Calculated properties

monoclinic Ge<sub>2</sub>Sb<sub>4</sub>Se<sub>3</sub>Te<sub>5</sub> [Cm] by optB88-vdW => computed E<sub>g</sub> 0.45 eV
cubic Al<sub>3</sub>Ag(1 1 1) surface [Pm-3m], t<sub>film</sub> = 4.7 Å by PBEsol => computed E<sub>g</sub> 0.00 eV
stishovite (SiO2) [P42/mnm] by PBE => computed E<sub>g</sub> 5.15 eV [experimental value: optical gap = 8.75 eV (single crystal, 290 K, optical absorption threshold)]
hexagonal InGaAlAs<sub>3</sub> [P6<sub>3</sub>mc] by HSE06@PBE => computed E<sub>g</sub> 0.83 eV
tetragonal MoGaAs [I4mm] by r²SCAN => computed E<sub>g</sub> 0.00 eV
trigonal Ga<sub>3</sub>AlSb<sub>4</sub>(11-20) surface [P3m1], t<sub>film</sub> = 4.3 Å by PBEsol => computed E<sub>g</sub> 1.32 eV
tetragonal NiCuAl<sub>2</sub>(1 1 0) surface [P4/mmm], t<sub>film</sub> = 8.2 Å by PBEsol => computed E<sub>g</sub> 0.00 eV
alpha-CdP<sub>2</sub>(0 1 0) surface, t<sub>film</sub> = 5.5 Å by HSE06@PBE => computed E<sub>g</sub> 1.50 eV [experimental value: bulk CdP2 (P43212): band gap = 2.02 eV (single crystal, 293 K)]